Computed values

monoclinic KBiO₂ [C2/c], under biaxial strain of +1% in the (010) plane / PBEsol / volume: 18.9 Å³ per atom [observed: unstrained KBiO2 (C2/c): volume = 18.92 Å³/atom (diffraction)]
monoclinic ordered Al₀.₅In₀.₅GaNAs [Pm] / PBEsol / Vickers hardness (empirical estimate): 7.355 GPa / longitudinal speed of sound in a polycrystal: 5.514 km/s / transverse speed of sound in a polycrystal: 2.965 km/s / elastic Debye temperature: 381.8 K
cubic NiSiGe [F4̄3m] / optPBE-vdW / lowest optical phonon at the zone centre (negative if imaginary): 205.6 cm⁻¹
tetragonal AgCu₅ [P4/mmm], pressurized to 5 GPa / HSE06 (remark: without LO-TO splitting) / highest zone-center phonon frequency: 242 cm⁻¹